Simulation summary

## CdB2I8 (P-3m1)
DFT (LDA) results
remark: doubtful
hole mass (harmonic mean over directions): 1.072 m_e

## Au3Zn (Pm-3m)
PET-OMAD-S (machine-learned potential) results
bulk modulus: 151 GPa

## ZrMoGeSi3 (Amm2), under uniaxial strain of -0.75% in the [100] direction
DFT (PBE) results
density of states within about 0.2 eV of the Fermi level: 0.396 states/eV per atom

## TeMoO6 (I4/m)
revPBE results
remark: doubtful
hole mass (harmonic mean over directions): 1.766 m_e

## MoSn2S6 (C2/m), under uniaxial strain of -1% in the [100] direction
rev-vdW-DF2 results
net magnetic moment: 0.08 μB/atom

## MgZnO2 (P3m1), P3m1-ordered, unlike-pair fraction 33%
rigid-ion Morse (force field) results
energy relative to the P3m1 order with 17% unlike pairs: -0.168 meV/atom

## HfTiO4 (Pmmm), under biaxial strain of -2% in the (001) plane
DFT (r2SCAN) results
remark: doubtful
energy relative to the unstrained cell: 19.11 meV/atom

## anatase HfO2 (I4_1/amd)
DFT (PBEsol) results
energy relative to the P21/c structure: 39.19 meV/atom

## calcite-type MgCO3, under biaxial strain of +2% in the (0001) plane
optB88-vdW results
remark: without LO-TO splitting
highest zone-center phonon frequency: 1389 cm-1
expt.: unstrained MgCO3 (R-3c): highest zone-centre phonon = 1446 cm⁻¹ (single crystal, Raman)

## cubic ScN
DFT (LDA) results
Poisson's ratio (Hill average): 0.187
longitudinal speed of sound in a polycrystal: 10.13 km/s
transverse speed of sound in a polycrystal: 6.283 km/s
elastic Debye temperature: 930.2 K
expt.: Debye temperature = 721 K

## Sr2TiSnO6 (P4/mmm)
DFT (PBEsol) results
volume: 12.6 Å³/atom

## SnSi3 (R3m), under uniaxial strain of +3% in the [0001] direction
RPBE results
energy relative to the unstrained cell: 9.263 meV/atom
uniaxial stress, positive in tension: 3.942 GPa